DFT results

L10 PdPt, (110) surface, 9.7 Å thick | rev-vdW-DF2 | calculated band gap 0.0 eV
rock-salt PbSe [Fm-3m] | revTPSS | calculated band gap 0.5 eV [experiment: band gap 0.28 eV (cubic)]
TaNbO5 [Cm], (010) surface, 9.6 Å thick | HSE06@PBE | calculated band gap 4.1 eV
Mn2FeSn [Ama2], (100) surface, 4.2 Å thick | DFT-PBEsol | calculated band gap 0.0 eV
In2SeS [P3m1] | DFT-HSE06 | calculated band gap 1.1 eV
GeHfO4 [P63mc] | DFT-PBE | calculated band gap 4.5 eV
In3GaAl2As6 [Pm] | DFT-r2SCAN | calculated band gap 0.7 eV
TiMoRe2 [Fm-3m], (110) surface, 11.0 Å thick | DFT-PBEsol | calculated band gap 0.0 eV
A-La2O3, (10-11) surface, 8.9 Å thick | HSE06@PBE | calculated band gap 2.5 eV [experiment: bulk La2O3 (P-3m1): band gap 5.4 eV (single crystal, optical absorption edge)]
NaLiGa2S4 [I-4] | DFT-PBEsol | calculated band gap 2.8 eV
Ge5STe4 [Cm], (010) surface, 6.1 Å thick | HSE06@PBE | calculated band gap 0.8 eV
Ni2B [I4/mcm] | vdW-DF-cx | calculated band gap 0.0 eV [experiment: band gap 0 eV (metallic, no gap)]
Bi2Sb4Se9, sheet | DFT-PBE | calculated band gap 0.5 eV
Sb2Se3 [Pnma], 2D sheet, 2-layer-thick film | DFT-HSE06 (remark: doubtful: the step to a band edge, which was taken from another method's bands, may not hold here) | calculated band gap 1.2 eV [experiment: bulk Sb2Se3 (Pnma): band gap 1.2 eV (300 K)]
Al2InGaSb4 [P-42m] | GW (G₀W₀@PBEsol) | calculated band gap 0.8 eV
α-Ga2O3, (0001) surface, 9.0 Å thick | HSE06@PBE | calculated band gap 4.6 eV [experiment: bulk Ga2O3 (α, corundum, R-3c): band gap 5.1 eV]